DFT results

r²SCAN-L predicts that tetragonal In2VNb5 in I4/mmm has an atomic volume of 18.4 Å³ per atom. HSE predicts that tetragonal KHI2 in I4/mcm has a C13 of 4.19 GPa, a C33 of 11.99 GPa, a C44 of 3.12 GPa, a VRH Poisson's ratio of 0.277, a longitudinal wave velocity of the polycrystalline aggregate of 2.143 km/s and a vt (polycrystal) of 1.190 km/s. GGA-PBEsol gives CuAgAl2Se2Te2 in P1 an effective mass of electrons of 0.11 mₑ. GGA-PBEsol predicts that monoclinic magnesium metavanadate (MgV2O6) in C2/m (-0.8% (010) biaxial strain) has an atomic volume of 13.0 Å³ per atom. Measurements on unstrained MgV2O6 (C2/m) find a volume of 11.28 Å³/atom (diffraction). GGA-PBEsol predicts that tetragonal NbVCN in I4_1md has a C33 of 554.1 GPa, a C44 of 140.5 GPa, a VRH Poisson's ratio of 0.258, a longitudinal wave velocity of the polycrystalline aggregate of 8.732 km/s, a vt (polycrystal) of 4.985 km/s and a Debye temperature derived from elastic moduli of 770.5 K. LDA gives V5Al in Cmmm (at 20 GPa) a DOS near EF (about ±0.2 eV) of 0.932 states/eV per atom. SevenNet-l3i5 (machine-learned potential) predicts that rhombohedral Mg3CdSe3Te in R3m (remark: without LO-TO splitting) has a highest phonon wavenumber at q = 0 (without LO–TO splitting) of 274 1/cm. PBEsol+DMFT gives orthorhombic Ni4YGe in Cmmm a maximum PM-phase persistent d-shell moment of 0.074 μ_B, a maximum equal-time d-shell moment of 1.009 μ_B and a mass enhancement factor of 1.346. GGA-PBEsol gives Cu2TiSe3 in C2/m a ΔHf of -0.66 eV atom⁻¹. MEAM (force field) predicts that monoclinic nickel trialuminide (NiAl3) in C2/m (uniaxially strained by +2% along [100], zero transverse strain) has a lowest q = 0 optical phonon frequency ν_opt (minus sign if imaginary) of 146.5 1/cm. r²SCAN gives hexagonal HfGe in P6_3/mmc a computed energy band gap of 0.00 eV. When HfGe (Pnma) is measured, the band gap is 0 eV (metallic, no gap). r²SCAN predicts that hexagonal BeCa7 in P-6m2 has a computed energy band gap of 0.00 eV.